Simulation summary

PET-MAD-S 1.6 (machine-learned potential) run on Au₄LiPd₂ (Immm, No. 71) finished: isotropic shear modulus μ (Hill approximation) = 28.79 GPa, E_VRH = 79.88 GPa, Γ-point frequency of the computational cell's topmost phonon branch = 327.6 cm-1, ΔE_mix vs. Immm Au₄Li₃ and Immm Au₄Pd₃ = -18.74 meV atom⁻¹, ν (Hill average) = 0.388, longitudinal acoustic velocity (polycrystalline average) = 3.266 km/s
SevenNet-l3i5 (machine-learned potential) run on Sr6AlInO2 (Fm-3m) finished: bulk modulus K = 38 GPa
WC run on LiMgH₃ (R3̄, No. 148), Co_Li, 1 in 8 finished: total spin magnetic moment of the cell = 2 Bohr magnetons, largest local magnetic moment (spin contribution) = 1.561 Bohr magnetons
PBEsol run on MnFe₃Co, (010)-oriented film, about 8 Å thick (on the ordered crystal's own axes), with Ni for the outermost Mn finished: vacuum work function = 4.95 eV
r2SCAN run on BaCuCrTe3 (P21/m), neutral Te vacancy (next to 1 Cr and 3 Cu), 24-atom cell, from the pure elements finished: E_form = 2.71 eV
r2SCAN run on CaPdCuGa₂ (100) (I4̄m2, No. 119), 8.5 Å film (remark: doubtful) finished: density of states N(E) averaged over approximately EF ± 0.2 eV = 0.433 states/eV per atom
PET-OMat-S (machine-learned potential) run on FePtNi₂ (100) (I4̄m2, No. 119), 7.3 Å film finished: surface formation energy = 2.28 J m⁻²
PBEsol run on half-Heusler MgPdSb (110), 19.9 Å film finished: density of states N(E) averaged over approximately EF ± 0.2 eV = 0.436 states/eV per atom
r2SCAN run on TaMo₁₀ (C2/m, No. 12), neutral Ta_Mo (site 3 of 5), 33-atom cell finished: density of states N(E) averaged over approximately EF ± 0.4 eV = 0.517 states/eV per atom
PBEsol run on iron (Fe) (Fm3̄m, No. 225) (remark: doubtful) finished: lattice parameter a = 3.405 Å [measured: a = 3.591 Å (γ, fcc, 295 K)]
PBEsol run on Cd₂HgZnS₄ (I4̄, No. 82), neutral Zn_Hg, 32-atom cell, from the pure elements finished: E_form = -1.16 eV
r2SCAN+SOC run on La₃NPBi (010) (P2₁/m, No. 11), 4.3 Å film (remark: doubtful: it includes the strain energy of another functional's geometry) finished: surface formation energy = 0.77 J m⁻²
r2SCAN+rVV10 run on avogadrite (KBF4) (Pnma) finished: volume per atom = 12.9 Å³ per atom [measured: volume = 13.97 Å³/atom (diffraction)]
PBEsol run on PdNi2Al3 (P4/mmm), (110) surface, 8.2 Å film (remark: doubtful) finished: density of states N(E) averaged over approximately EF ± 0.2 eV = 0.452 states/eV per atom
PBEsol+SOC run on Cs₂RhF₄Cl₂ (100) (I4/mmm, No. 139), 3.5 Å film (remark: doubtful: it includes the strain energy of another functional's geometry) finished: surface formation energy = 0.15 J m⁻²
r2SCAN+SOC run on Ta2NbWC4 (P4mm), (110) surface, 4.4 Å film finished: calculated band gap = 0.00 eV
MACE-MPA-0 (machine-learned potential) run on Sn2TiTe5Se (Cm) (remark: doubtful: it includes the strain energy of another functional's geometry) finished: E_f = -0.37 eV/atom
r2SCAN run on TiNbW₂N₄ (Pmm2, No. 25), neutral V_W (site 1 of 2), 32-atom cell finished: mean radial displacement of the defect's first coordination shell (positive outward) = 0.078 Å, largest atomic shift in the host crystal = 0.148 Å
HSE06 run on NbCu₂ (112̄0) (P6/mmm, No. 191), 6.4 Å film finished: calculated band gap = 0.00 eV
MACE-MPA-0 (machine-learned potential) run on Sr₂RhZn (112̄0) (R3m, No. 160), 8.6 Å film finished: surface formation energy = 0.56 J m⁻²
HSE06+BSE run on alpha-vanadium(V) oxide finished: Eb (lowest direct exciton) = 1.320 eV, optical gap (lowest bright exciton) = 2.974 eV
rVV10 run on PbZnS₂ (P3m1, No. 156), neutral V_Pb (4-fold site), 32-atom cell (remark: doubtful) finished: total spin magnetic moment of the cell = 0.444 Bohr magnetons, largest local magnetic moment (spin contribution) = 0.131 Bohr magnetons
r2SCAN+D3(BJ) run on Zr₂TiS₆ (P3̄m1, No. 164), neutral V_Ti, 36-atom cell finished: mean radial displacement of the defect's first coordination shell (positive outward) = 0.033 Å, largest atomic shift in the host crystal = 0.113 Å
HSE06 run on K₃Ag₃As₂ (R3̄m, No. 166) finished: E_f = -0.42 eV/atom
PBEsol run on Sc₄GeTeSe₂ (P2/m, No. 10) finished: density of states N(E) averaged over approximately EF ± 0.4 eV = 0.418 states/eV per atom
PBEsol run on Ti₃Ni₃Ge₂Si (101̄0) (P6̄2m, No. 189), 10.7 Å film finished: vacuum work function = 3.80 eV
HSE12s run on Ag₄CuIn₃ (112̄0) (P3m1, No. 156), 7.7 Å film (remark: doubtful) finished: density of states N(E) averaged over approximately EF ± 0.2 eV = 0.330 states/eV per atom
r2SCAN run on Mg₅Zr₄ (I4/mmm, No. 139) finished: lattice parameter a = 9.814 Å, unit-cell parameter c = 4.255 Å, calculated density = 3.942 g/cm^3, mean distance to the closest neighbouring atom = 3.095 Å, average distance from Zr to its 12 nearest neighbors = 3.167 Å
rMS-RPBEl run on V3GaO8 (P1), P substituting for O (site 6 of 8), 1 in 24 (remark: doubtful: it includes the strain energy of another functional's geometry) finished: substitution energy E_sub = 5.65 eV
SCAN run on SrCaSn (110) (F4̄3m, No. 216), 16.3 Å film finished: ionisation energy = 3.34 eV
r2SCAN run on Ag₂Cr₂SiS₆ (010) (C2/m, No. 12), 10.2 Å film (remark: not the ground state) finished: mean distance to the closest neighbouring atom = 2.320 Å, film thickness measured between the outermost atomic centers = 8.586 Å, shortest interatomic distance = 2.264 Å
HSE06 run on FeCo3Ni3 (P63/m) finished: density of states N(E) averaged over approximately EF ± 0.4 eV = 0.443 states/eV per atom, spin polarization around the Fermi energy = -50.20 %, largest local magnetic moment (spin contribution) = 3.263 Bohr magnetons